HSE gives boron oxide in I-43d a calculated minimum vertical gap between the valence and conduction bands of 7.51 eV.

HSE predicts that AgGa11O12F12 in C2 has a calculated minimum vertical gap between the valence and conduction bands of 2.42 eV.

HSE gives BaSrC3 in P-1 a calculated minimum vertical gap between the valence and conduction bands of 1.17 eV and a calculated Eg (with SOC) of 1.12 eV.

HSE gives GdLuScH3O3 in Imm2 a calculated minimum vertical gap between the valence and conduction bands of 4.56 eV, a calculated Eg (with SOC) of 4.26 eV, a ρ of 6.97 g cm⁻³ and an E_compound − E_competing phases of 60 meV atom⁻¹.

HSE06+D3 predicts that TlIn3O3(OH)5F in Cm has a calculated minimum vertical gap between the valence and conduction bands of 2.91 eV, a calculated Eg (with SOC) of 2.89 eV, a ρ of 6.39 g cm⁻³ and an E_compound − E_competing phases of 9 meV atom⁻¹.

HSE gives SrMgHf2O6 in P42/nmc a calculated minimum vertical gap between the valence and conduction bands of 6.04 eV.

r2SCAN+rVV10 predicts that Bi2CrV2WO14 in P-1 has a calculated minimum vertical gap between the valence and conduction bands of 1.56 eV.

HSE predicts that TcBTeO8 in C2221 has a calculated minimum vertical gap between the valence and conduction bands of 1.15 eV and a calculated Eg (with SOC) of 1.15 eV.

HSE06+D3 gives Cs8Li5Cu3Te8 in P222 a calculated minimum vertical gap between the valence and conduction bands of 2.27 eV, a calculated Eg (with SOC) of 1.93 eV, a ρ of 5.18 g cm⁻³ and an E_compound − E_competing phases of 22 meV atom⁻¹.

HSE gives SnCN2 in R-3m a calculated minimum vertical gap between the valence and conduction bands of 2.27 eV.

HSE predicts that delafossite silver indium oxide in R-3m has a calculated minimum vertical gap between the valence and conduction bands of 2.54 eV, a calculated Eg (with SOC) of 1.62 eV, a ρ of 7.14 g cm⁻³ and an E_compound − E_competing phases of -30 meV atom⁻¹. Experiment gives it a smallest direct gap of 3.0 eV (3-layer polytype, powder, diffuse reflectance) and an optical gap of 2.1 eV (from a Tauc plot, at an unstated temperature, by diffuse reflectance, on a powder).

r2SCANh predicts that Al4SbAs3 in P-43m has a calculated minimum vertical gap between the valence and conduction bands of 1.53 eV, a ρ of 3.88 g cm⁻³ and an E_compound − E_competing phases of 33 meV atom⁻¹.